Calculated properties

crystal & symmetry & system & method & result & experiment \\
\hline
KNi$_{2}$Se$_{2}$ & I4/mmm & - & GGA-PBEsol & a-axis lattice constant 3.876 Å; cell parameter along the c axis 12.81 Å & a = 3.91, c = 13.414 Å (tetragonal ThCr2Si2-type, powder, diffraction) \\
ThGeTe & I4/mmm & Sn substituting for Ge (Sn$_\text{Ge}$), dopant: Sn, 10% & r²SCAN & a-axis lattice constant 4.244 Å; cell parameter along the c axis 18.46 Å; ⟨d⟩ from the doped site to its 8 NNs 3.117 Å; volumetric strain based on volume per atom 0.983 % & - \\
2H-SnS$_{2}$ & - & Al substituting for Sn (Al$_\text{Sn}$), 1/9 substitution & PBE+D3(BJ) & a-axis lattice constant 3.661 Å; cell parameter along the c axis 5.590 Å; ⟨d⟩ from the doped site to its 6 NNs 2.459 Å; volumetric strain based on volume per atom -4.144 % & - \\
MgZnGe2O6 & R3 & Si substituting for Ge (site 2 of 2), 1 in 8 & GGA-PBEsol & a-axis lattice constant 4.951 Å; cell parameter along the c axis 13.82 Å; ⟨d⟩ from the doped site to its 6 NNs 1.821 Å; volumetric strain based on volume per atom -1.157 % & - \\
PbSn2O3 & P21/m & - & PBE+D3(BJ) & a-axis lattice constant 4.841 Å; lattice constant b 3.905 Å; cell parameter along the c axis 11.70 Å; mass density 7.397 g/cc; average nearest-neighbor distance 2.230 Å; angle between the a and c axes of the conventional cell 90.69 deg & - \\
α-Gd & - & - & GGA-PBE & a-axis lattice constant 3.644 Å; cell parameter along the c axis 5.828 Å; mass density 7.792 g/cc; average nearest-neighbor distance 3.594 Å; closest atom–atom distance 3.594 Å & a = 3.629, c = 5.759 Å (hcp, 293 K), density = 7.901 g/cm³ (298 K) \\
Ti$_{5}$C$_{2}$N$_{3}$ & I4/mmm & Hf substituting for Ti (Hf$_\text{Ti}$) (next to 2 C and 4 N), dopant: Hf, 10% & GGA-PBEsol & a-axis lattice constant 3.022 Å; cell parameter along the c axis 21.43 Å; ⟨d⟩ from the doped site to its 6 NNs 2.163 Å; volumetric strain based on volume per atom 2.695 % & - \\
TaMoTe4 & P-6m2 & - & rev-vdW-DF2 & a-axis lattice constant 3.606 Å; cell parameter along the c axis 13.90 Å & - \\
InAlSb$_{2}$ & P3m1 & - & GGA-PBEsol & a-axis lattice constant 4.470 Å; cell parameter along the c axis 7.361 Å; mass density 5.022 g/cc; average nearest-neighbor distance 2.710 Å; closest atom–atom distance 2.675 Å & - \\
BiSb3SeTe5 & Cm & P substituting for Se, 1 in 4 & PBE+D3(BJ) & a-axis lattice constant 7.318 Å; lattice constant b 4.225 Å; cell parameter along the c axis 19.94 Å; ⟨d⟩ from the doped site to its 6 NNs 2.885 Å; volumetric strain based on volume per atom -1.605 % & - \\
cubic SrSnO3 & Pm-3m & - & GGA-PBEsol & a-axis lattice constant 4.055 Å; mass density 6.332 g/cc; average nearest-neighbor distance 2.196 Å; average distance from Sr to its 12 nearest neighbors 2.868 Å & SrSnO3 (orthorhombic, Pnma): density = 6.56 g/cm³ (powder, X-ray density) \\
C40 NbSi$_{2}$ & - & As substituting for Si (As$_\text{Si}$), dopant: As, 16.7% & r²SCAN & a-axis lattice constant 4.825 Å; cell parameter along the c axis 6.606 Å; ⟨d⟩ from the doped site to its 14 NNs 2.881 Å; volumetric strain based on volume per atom 1.828 % & - \\
CdZnSe2 & P3m1 & Te substituting for Se (next to 3 Cd and 1 Zn), 1 in 18 & GGA-PBE & a-axis lattice constant 4.214 Å; cell parameter along the c axis 6.969 Å; ⟨d⟩ from the doped site to its 4 NNs 2.731 Å; volumetric strain based on volume per atom 1.198 % & - \\
In$_{3}$GaTe$_{2}$Se$_{2}$ & P3m1 & - & PBE+D3(BJ) & a-axis lattice constant 4.123 Å; cell parameter along the c axis 16.79 Å & - \\
NaGdSSe & R3m & - & GGA-PBEsol & a-axis lattice constant 4.054 Å; cell parameter along the c axis 20.19 Å; mass density 5.049 g/cc; average nearest-neighbor distance 2.829 Å; closest atom–atom distance 2.756 Å & - \\
SnGeBi$_{4}$Se$_{8}$ & Cm & - & PBE+D3(BJ) & a-axis lattice constant 26.16 Å; lattice constant b 4.113 Å; cell parameter along the c axis 7.127 Å; mass density 7.214 g/cc; average nearest-neighbor distance 2.832 Å; angle between the a and c axes of the conventional cell 95.21 deg & - \\